## TiSi$_{3}$C$_{4}$(11$\bar{2}$0) surface in P3m1, No. 156, 7.8 Å thick layer
AM05 results
calculated bandgap: 0.73 eV

## YInO3 in R32, neutral In vacancy, 30-atom cell, from the pure elements
MACE-MPA-0+D3(BJ) (machine-learned potential) results
formation energy: 8.11 eV

## C11b tungsten silicide(1 1 0) surface, 4.6 Å thick layer
DFT (PBE) results
mean nearest-neighbour distance: 2.553 Å
film thickness (nucleus to nucleus): 2.459 Å
shortest interatomic contact: 2.553 Å

## LaPtSb in F$\bar{4}$3m, No. 216, Sn$_{Sb}$, sublattice concentration 1/8
DFT (PBEsol) results
substitution energy: 0.65 eV

## potassium iodide in Immm, No. 71, S$_{I}$, -2.25% biaxial strain in the (110) plane, 1/16 doping
DFT (PBEsol) results
remark: doubtful
largest local magnetic moment (spin contribution): 0.426 μ_B

## ordered Sc$_{0.125}$Al$_{0.875}$N in Cm, No. 8, Hg$_{Al}$ (site 3 of 5), 7.14% Hg-doped
r2SCAN+rVV10 results
total spin moment per cell: 1 μ_B
largest local magnetic moment (spin contribution): 0.209 μ_B

## Hg$_{3}$STe$_{2}$ in P3m1, No. 156, neutral Vac$_{Hg}$ (next to 4 Te), supercell of 24 atoms
DFT (r2SCAN) results
calculated E$_{gap}$ (HOMO-LUMO): 0.000 eV

## Pb2SSe in P4/nmm, (100) surface, 6.4 Å film
DFT (r2SCAN) results
remark: doubtful: it includes the strain energy of another functional's geometry
surface energy σ: 0.52 J/m2

## γ-copper monoiodide(1 1 0) surface in F$\bar{4}$3m, No. 216, 6.3 Å thick layer
HSE06+D3(BJ) results
ionization energy: 5.75 eV
measured: CuI (F-43m): ionisation energy = 6 eV (photoemission threshold)

## BeTiNi2 in P4/mmm, W substituting for Ti, 25% W
DFT (PBEsol) results
density of states within about 0.4 eV of the Fermi energy: 0.614 states/eV per atom

## PbSnSSe in Pmm2, No. 25, Cl$_{Se}$, sublattice concentration 1/8
DFT (PBE) results
lattice parameter a: 4.246 Å
lattice constant b: 6.065 Å
cell parameter along the c axis: 4.409 Å
⟨d$_{NN}$⟩ (dopant site, 6-fold coordination): 3.140 Å
relative change in volume per atom: 0.449 %

## W$_{2}$NbReS$_{8}$, 2D slab
SCAN results
ionization energy: 6.05 eV

## Sr$_{2}$H$_{3}$I in P$\bar{3}$m1, No. 164
PET-OMat-S+D3(BJ) (machine-learned potential) results
formation energy from the elements: -1.03 eV/atom

## Pb4C3Ge in P-4m2, neutral C vacancy (site 1 of 2), 32-atom cell, from the pure elements
DFT (PBEsol) results
formation energy: -3.25 eV

## BaSiN2 in Cmce
SevenNet-0 (machine-learned potential) results
atomic volume: 15.8 Å^3/atom
measured: volume = 15.09 Å³/atom (150 K, diffraction)

## Ga$_{3}$PAs$_{2}$ in P6$_{3}$mc, No. 186
PET-OMat-S+D3(BJ) (machine-learned potential) results
atomic volume: 22.0 Å^3/atom

## elemental tantalum(0 0 1) surface in Im$\bar{3}$m, No. 229, 8.3 Å thick layer
DFT (PBE) results
surface energy σ: 2.50 J/m2
measured: Ta (bcc, Im-3m): mean surface energy = 2.8 J/m²

## V$_{2}$InC in P6$_{3}$/mmc, No. 194, Cl$_{C}$, (0001) biaxial strain ε$_{∥}$ = +1.5% (ordered-cell indexing), 25% Cl
DFT (PBEsol) results
density of states within about 0.4 eV of the Fermi energy: 0.833 states/eV per atom
spin polarisation near the Fermi level: 9.53 %
total spin moment per cell: 2.054 μ_B
largest local magnetic moment (spin contribution): 0.837 μ_B

## lanthanum orthoniobate(0 0 1) surface in I4$_{1}$/a, No. 88, 11.7 Å thick layer
DFT (PBE) results
electron affinity (EA): 3.01 eV

## Ta$_{2}$WMo$_{2}$ in Cm, No. 8
RPBE results
density of states within about 0.2 eV of the Fermi energy: 0.544 states/eV per atom

## Au2Cu in P-3m1
DFT (PBE) results
density of states within about 0.2 eV of the Fermi energy: 0.292 states/eV per atom
Fermi-surface average of v$_{F}$: 11.31 10⁵ m/s

## B3P2N in Cmc21
DFT (r2SCAN) results
conduction-band effective mass: 0.36 m_e

## HfZrSe$_{3}$Te in Pm, No. 6, In$_{Zr}$, sublattice concentration 1/4
DFT (PBE) results
remark: doubtful: it includes the strain energy of another functional's geometry
substitution energy: 3.27 eV

## InGaSe2 in R3m
DFT-LDA results
remark: doubtful: the gap is so narrow that the bands may be inverted
hole effective mass (harmonic mean over directions): 0.080 m_e

## InAl$_{3}$P$_{2}$As$_{2}$ in Pm, No. 6, Sn$_{P}$ (next to 3 Al and 1 In), at +2.4% equibiaxial strain parallel to the (001) plane ({0001} in the hexagonal setting), 1 of every 8 replaced
DFT (PBE) results
substitution energy: 2.01 eV

## WMoS$_{2}$Te$_{2}$ in P3m1, No. 156, Fe$_{W}$, sublattice concentration 1/4
rev-vdW-DF2 results
substitution energy: 1.40 eV

## TaW$_{2}$MoS$_{8}$ in P1, No. 1
r2SCAN+rVV10 results
remark: doubtful: it includes the strain energy of another functional's geometry
alloy formation enthalpy from the Cm parent compounds W$_{3}$MoS$_{8}$ and Ta$_{3}$MoS$_{8}$: 2.837 meV atom⁻¹

## PtCu3 in Pm-3m, (111) surface, 4.3 Å film
DFT (PBEsol) results
remark: doubtful
density of states within about 0.2 eV of the Fermi energy: 0.480 states/eV per atom

## AlScGaN3 in I4mm, (110) surface, 8.6 Å film
DFT (PBE) results
ionization energy: 4.08 eV

## L10-ordered MnGa(1 1 0) surface, 5.8 Å thick layer
DFT (PBE) results
mean nearest-neighbour distance: 2.657 Å
film thickness (nucleus to nucleus): 4.198 Å
shortest interatomic contact: 2.654 Å

## MgHg2STe2 in P3m1, (11-20) surface, 6.7 Å film
PBEsol+D3(BJ) results
electron affinity (EA): 4.26 eV

## W$_{2}$MoSiGe$_{5}$ in C2, No. 5
DFT (PBEsol) results
remark: doubtful: it includes the strain energy of another functional's geometry
formation energy from the elements: -0.09 eV/atom